lead titanium ruthenium oxide (Pb₂TiRuO₆) (space group No. 87), +1.6% uniaxial deformation along [001] by SevenNet-0 (machine-learned potential) => elastic strain energy 1.476 meV atom⁻¹, uniaxial stress (+ tensile, − compressive) 2.326 GPa
MgCdSSe (space group No. 160) by PBEsol => heat of formation -0.98 eV/atom
lithium vanadium selenide (Li₂VSe₂) (space group No. 42), +2% (001) biaxial strain by PBEsol => net spin moment 0.60 Bohr magnetons per atom
SiGe (space group No. 164) by LDA => average volume per atom 21.1 Å^3/atom
TlCdVF6 (space group P42nm) by PBE+U => heat of formation -2.69 eV/atom
scandium indium nitride (Sc₂InN₃) (space group No. 71) by PBE => heat of formation -1.11 eV/atom
magnesium oxide (MgO) (space group No. 216) by GW (G0W0 from PBE) => calculated band gap 5.58 eV [expt.: MgO (rock-salt, Fm-3m): band gap = 8.0 eV (approximate value)]
lanthanum copper sulfide (LaCuS₂) (space group No. 14) by PBEsol => average volume per atom 19.8 Å^3/atom [expt.: volume = 20.70 Å³/atom (diffraction)]
Hf2S3Se (space group Cm) by HSE06@PBE => calculated band gap 0.84 eV
lead chloride (PbCl₂), two-dimensional structure, strained +3% along both in-plane axes by PET-OMat-S (machine-learned potential) => elastic strain energy 6.618 meV atom⁻¹, mean in-plane stress (σxx + σyy)/2 (negative in compression) 0.608 N/m
titanium tin sulfide (TiSnS₄) (space group No. 82), +3% uniaxial deformation along [001] by LDA (remark: doubtful) => average ε∞ 8.391
Mg2SnGeO6 (space group R3) by SevenNet-0 (machine-learned potential) => bulk modulus B 149 GPa
Ti2TaNbRu4 (space group Pmmm) by PBE => unit-cell parameter a 3.105 Å, unit-cell parameter b 6.195 Å, cell parameter along the c axis 6.351 Å, theoretical density 10.52 g/cc, mean distance to the closest neighbouring atom 2.685 Å
titanium phosphide (TiP) (space group No. 225) by PBE => electronic DOS in a window of about ±0.2 eV centered on the Fermi energy 0.628 states/eV per atom, Fermi velocity averaged over the Fermi surface 5.231 10⁵ m/s
V2Cd9Ga3 (space group P-3m1) by PBE => heat of formation 0.05 eV/atom
Ge₃Si₃N₈ (space group No. 6) by HSE06@PBE => calculated band gap 4.85 eV
CuCo3 (space group P4/mmm) by PBEsol => net spin moment 1.17 Bohr magnetons per atom
PbCdSSe (space group No. 160) by BLYP => average volume per atom 31.5 Å^3/atom
4H-SiC (space group No. 186), at 9 gigapascals by PBEsol => static k value 10.4 [expt.: SiC (4H, P63mc) at ambient pressure: static permittivity = 10]
Hf₂GeSiO₈ (space group No. 82), -0.8% (001) biaxial strain by PBEsol (remark: doubtful) => elastic strain energy 2.195 meV atom⁻¹
hexagonal FeGe (space group P6/mmm), spins ferromagnetic by LDA => average volume per atom 13.4 Å^3/atom [expt.: FeGe (P213): volume = 12.89 Å³/atom (diffraction)]
intermetallic HfMo (space group No. 187) by PBEsol => electronic DOS in a window of about ±0.2 eV centered on the Fermi energy 0.870 states/eV per atom
SbOBr, two-dimensional structure by r2SCAN => CBM depth below vacuum 4.80 eV
HfZrSn2Se8 (space group C2), -1% biaxial strain in the (010) plane by PBEsol (remark: doubtful) => hole effective mass mh* harmonically averaged over directions 0.631 mₑ